Simulation summary

r2SCAN+rVV10 run on trigonal magnesium antimonide (P-3m1, trigonal) finished: E_f = -0.49 eV atom⁻¹; vs lab value: formation enthalpy -300.1 kJ/mol
HSEsol run on MnP-type iridium monosilicide finished: magnetic moment = 0.07 μ_B/atom
vdW-DF-cx run on γ-CuTi-type TiAg finished: E_f = -0.08 eV atom⁻¹; vs lab value: formation enthalpy -3.199 kJ/mol (powder, direct synthesis calorimetry)
HSE06+D3 run on palladium cobaltate delafossite finished: E_f = -1.03 eV atom⁻¹